- Ba2In2O5 (C2/m), Pb substituting for In, 1 in 8: mBEEF (remark: doubtful: it includes the strain energy of another functional's geometry) substitution energy 2.06 eV
- Cs₂NaFeCl₆ (I4/mmm, tetragonal): HSE06 hybrid DFT computed widest gap near the Fermi level 3.115 eV, computed gap between filled and empty levels 3.115 eV, largest spin moment on one atom 4.197 μB; vs expt.: Cs2NaFeCl6 (Fm-3m): band gap = 2.07 eV, ordered moment = 3.4 μB (for Fe, 1.5 K, neutron powder diffraction)
- AgCu₂MnSe₄ (I4̄2m, tetragonal), point defect Pt_Mn, 1 out of 4: r2SCAN meta-GGA density of states within about 0.4 eV of the Fermi level 0.613 states/eV per atom, spin polarisation near the Fermi level 25.61 %, net spin moment of the cell 7.913 μB, largest spin moment on one atom 3.911 μB
- In₂AlN₂As (Imm2, orthorhombic), (100) facet, 5.5 Å thick film: SOGGA ionization energy 5.07 eV
- GaAl2N2P (P3m1): DFT-LDA (remark: doubtful: it includes the strain energy of another functional's geometry) energy of formation -0.79 eV/atom
- CaH₄SeO₆ (C2/c, monoclinic), point defect Va_H× (site 1 of 2), 24-atom cell, μi = μi(pure element): GAM defect formation energy 3.20 eV
- Ti2VO6 (Pnnm), (001) surface, 12.4 Å film: CHGNet 0.3.0 (machine-learned potential) surface energy 1.16 J/m2
- Si₂CGe (Fmm2, orthorhombic): BEEF-vdW (remark: doubtful: it includes the strain energy of another functional's geometry) energy of formation 0.36 eV/atom
- In₃Al₂P₅ (C2, monoclinic), (100) facet, 13.5 Å thick film: DFT (PBEsol) ionization energy 4.69 eV
- RhPtNiGa (F4̄3m, cubic): N12 (remark: doubtful: it includes the strain energy of another functional's geometry) energy of formation -0.46 eV/atom
- HfRhSn (P6̄2c, hexagonal), point defect Sn_Rh× (9-fold site), 36-atom simulation cell: DFT (PBEsol) density of states within about 0.4 eV of the Fermi level 0.489 states/eV per atom
- Ba₂SrCaSe₃S (Pm, monoclinic): HSE06 hybrid DFT volume 31.5 Å³/atom
- MgCuP (P6₃mc, hexagonal), (112̄0) facet, 5.9 Å thick film: HSE06 hybrid DFT mean distance to the nearest neighbour 2.397 Å, distance between the film's outermost nuclei 5.333 Å, shortest distance between two atoms 2.235 Å
- Ta₃Mo (P4/nmm, tetragonal), (001) facet, 13.0 Å thick film: r2SCAN meta-GGA surface energy 2.87 J/m2
- In₅N₂PAs₂ (Imm2, orthorhombic), (100) facet, 5.9 Å thick film: HSE06 hybrid DFT computed smallest direct gap 1.478 eV
- Pb₂HfRuO₆ (I4/m, tetragonal), (100) facet, 11.3 Å thick film: HSE06 hybrid DFT (remark: doubtful: the cell may not be fully relaxed) ionization energy 5.46 eV